Crystal  Space group  Case  Functional  Remark  Result  measured
MgMo3S4  P-1  -  HSE06, with r2SCAN's spin-orbit correction  -  calculated bandgap of the PV cell absorber 1.86 eV  -
β-BiF3  -  -  r²SCAN  -  shear modulus 33 GPa; Young's modulus (Y) 85 GPa  -
β-Ca3N2  -  -  r²SCAN  -  net magnetic moment μ 0.00 Bohr magnetons per atom  -
Sr2ZnTeO6  P21/c  -  r²SCAN  -  E_f -2.25 eV atom⁻¹  -
Ba2CuO2Br  R-3m  -  r2SCAN+rVV10  -  volume 25.7 Å³/atom  volume = 25.94 Å³/atom (diffraction)
chalcopyrite CdGeP2  -  (110) surface plane  r2SCAN+rVV10  -  ionization potential 5.61 eV  -
FeZrTaO6  P42nm  -  r2SCAN+U  -  net magnetic moment μ 0.00 Bohr magnetons per atom  -
KNa2YI6  R3  (10-17) surface plane  r2SCAN+rVV10  perhaps lowered by a distortion  surface energy per unit area 0.21 J/m2  -
EuHfF7  P21/m  (001) surface plane  r2SCAN+rVV10  -  ionization potential 9.39 eV  -
K2PtTe2  Immm  -  HSE06+D3  -  B (HSE06) 32 GPa; HSE06 shear modulus G 15 GPa; Young's modulus E from the HSE06 hybrid functional 38 GPa; average acoustic velocity 1.772 km s⁻¹; minimum shear modulus 4.5 GPa  -
Mn3Fe13  Amm2  -  PBEsol+DMFT at 600 K with a fixed double counting  -  percentage of magnetic-ion-derived states at the poorer edge of the DMFT gap E_g, reported as 0 if E_g is zero or set by a wide band 0.00 %; mean persistent Mn moment (DMFT) 2.86 μB  -
CaMnFeGe2  I-4m2  (103) surface plane  r²SCAN  -  surface energy per unit area 0.99 J/m2  -